Calculated properties

Calculations on 2H-CuGaO2 (P63/mmc) with LDA yield a V/N of 10.7 A^3/atom. Experiment gives CuGaO2 (R-3m) a volume of 11.32 Å³/atom (diffraction). With PBE, we obtain for Cs2SrV4O12 (P4/mmm, No. 123) (under 3 GPa) a V/N of 18.1 A^3/atom. Experiment gives Cs2SrV4O12 (P4/mmm) at ambient pressure a volume of 18.40 Å³/atom (diffraction). With PBE, we obtain for Cr7MoN8 (Cm, No. 8) (+0.75% (001) biaxial strain) (remark: doubtful) a cell length a of 9.572 Å, a lattice parameter b of 5.529 Å, a lattice parameter c of 5.156 Å, a crystal density of 6.962 g/cm3, a mean nearest-neighbour distance of 1.987 Å and a shortest Mo nearest-neighbour distance of 2.050 Å. With LDA, we obtain for Al3SbAs2 (P3m1) (-3% biaxial strain in the (0001) plane) a V/N of 23.2 A^3/atom. With PBE, we obtain for YAl2N3 (Cm, No. 8) a V/N of 13.0 A^3/atom. Calculations on TiWS2Se2 (P-6m2, No. 187) with LDA (remark: doubtful: it includes the strain energy of another functional's geometry) yield a formation energy from the elements of -0.96 eV/atom. With GFN1-xTB (tight binding), we obtain for wurtzite SiGe (P63mc) (+2.4% uniaxial strain along [11-20], other dimensions held) (remark: without LO-TO splitting) an ω_max(Γ) of 320 1/cm. Experiment gives Si0.5Ge0.5 (diamond-type random alloy, Fd-3m) a highest zone-centre phonon of 490 cm⁻¹ (film, 300 K, Raman scattering). Calculations on HfZr2SnS8 (C2/m, No. 12) (with the lattice vectors of HfTi2SnS8) with HSE06 yield a computed direct gap Eg,dir of 0.193 eV.